## ordered Ba0.75Ca0.25TaIr in No. 107
OFR2 results
calculated Eg: 0.00 eV

## CaSnO3 in R-3
AM05 results
K0: 123 GPa
measured: CaSnO3 (Pnma): bulk modulus 166 GPa (powder, ultrasonic interferometry)

## C30H15IN9 in P1, at 4 GPa
HSE06+D3(BJ) results
remark: doubtful: a missing or small moment may come from starting with too little spin, or none
max. atomic spin moment ms: 0.000 μB

## AlScYLaO6 in No. 146
r2SCAN results
remark: doubtful
orientationally averaged effective hole mass (harmonic average): 1.087 m₀

## ZnBr2 in I-42d
PBEsol results
electron band mass: 0.34 m₀

## Pt2Mo in No. 71, biaxial ε∥ = -1%, (010) plane
PBEsol results
volume per atom: 14.7 Å^3/atom
measured: unstrained Pt2Mo (Immm): volume 15.06 Å³/atom (diffraction)

## americium triiodide (AmI3) in No. 176
PBEsol results
shear modulus (VRH average): 10.86 GPa
isotropic Young's modulus in the Voigt–Reuss–Hill (VRH) scheme: 27.69 GPa
elastic tensor component C11: 26.49 GPa
elastic tensor component C12: 11.12 GPa
elastic tensor component C13: 20.43 GPa
elastic tensor component C33: 43.33 GPa

## GeClI in No. 62
LDA results
electron band mass: 0.40 m₀

## UFe2Ge2 in I4/mmm
MACE-MPA-0 (machine-learned potential) results
remark: doubtful: the cell is unstable against strain in DFT
K0: 161 GPa

## BiSn3Cu4Ba2 in No. 115, biaxial ε∥ = -2%, (100) plane
r2SCAN results
remark: doubtful
average DOS within approximately ±0.2 eV of the Fermi level: 0.515 states/eV per atom

## Al2CoFe4 in No. 166, 6 GPa
v2-sregTM results
magnetic moment: 1.15 μ_B/atom

## C10H8Cl2F2N2Pt in No. 2, 1 GPa
r2SCAN+D3(BJ)-ATM+SOC results
electron band mass: 2.15 m₀

## C12H16CdN2S8 in C2/m, -1.6% biaxial strain in the (010) plane
LDA results
remark: doubtful
orientationally averaged effective hole mass (harmonic average): 2.947 m₀

## NbIr in P4/mmm, +2% uniaxial strain along [001], other dimensions held
PBEsol results
remark: doubtful: two programs disagree under PBEsol
n at 589 nm: 4.107

## silicon disulfide (SiS2) in No. 182
HSE06+D3(BJ) results
calculated Eg: 2.51 eV

## MoZr2C2 in No. 127
SG4 results
volume per atom: 12.6 Å^3/atom

## copper germanium selenide (Cu2GeSe3) in No. 9
LDA results
remark: doubtful: it includes the strain energy of another functional's geometry
ΔHf: -0.21 eV per atom
measured: formation enthalpy -173.9 kJ/mol (powder, 298 K, EMF with a solid Cu+ electrolyte)

## Co7Fe in No. 47
BLYP results
magnetic moment: 1.73 μ_B/atom

## AuRhSe2 in P63/mmc
PBEsol results
shear modulus (VRH average): 24.49 GPa
isotropic Young's modulus in the Voigt–Reuss–Hill (VRH) scheme: 67.69 GPa
elastic tensor component C11: 115.0 GPa
elastic tensor component C12: 55.70 GPa
elastic tensor component C13: 84.19 GPa
elastic tensor component C33: 275.9 GPa

## Sn5Al6 in No. 167
HSE06 results
electron band mass: 0.08 m₀

## silver tricyanomethanide (AgC4N3) in No. 46, biaxial ε∥ = -0.8%, (010) plane
rev-vdW-DF2 results
remark: doubtful
electron band mass: 3.89 m₀

## orthorhombic mercuric oxide, +0.75% strain applied along the [100] axis
rev-vdW-DF2 results
ΔE vs. the undeformed cell: 0.243 meV/atom
uniaxial stress σ (positive in tension): 0.622 GPa

## ScAuGa in C2/m
r2SCAN results
shortest interatomic distance involving Au: 2.516 angstrom

## Tl2MgSiTeSe3 in No. 8
PBEsol results
calculated lowest direct band-gap energy E_dir: 0.415 eV

## Ga2AlPd3Gd3 in No. 38, at the lattice parameters of Gd3Ni3AlGa2
PBEsol results
average distance from each atom to its closest neighbor: 2.655 angstrom
average Pd-site bond length (9 nearest neighbors): 2.732 angstrom

## Ti3CrP4 in No. 10
HSE06 results
remark: not the ground state; doubtful: it includes the strain energy of another functional's geometry
ΔHf: -1.05 eV per atom

## PbHgSe2 in Pmc21
LDA results
remark: doubtful: it includes the strain energy of another functional's geometry
ΔHf: -0.21 eV per atom

## Pt3Co in No. 221
r2SCAN results
volume per atom: 14.5 Å^3/atom
measured: volume 14.06 Å³/atom (diffraction)

## MnLiN in No. 31
PBEsol results
magnetic moment: 0.30 μ_B/atom

## PbGe2SSe2 in No. 44
PBEsol results
orientationally averaged effective hole mass (harmonic average): 0.203 m₀

## Bi2CaO6 in No. 162
PBEsol results
volume per atom: 14.8 Å^3/atom

## Sc6S2OSe6 in No. 44, biaxial ε∥ = -1.2%, (001) plane
HSE06 results
volume per atom: 31.8 Å^3/atom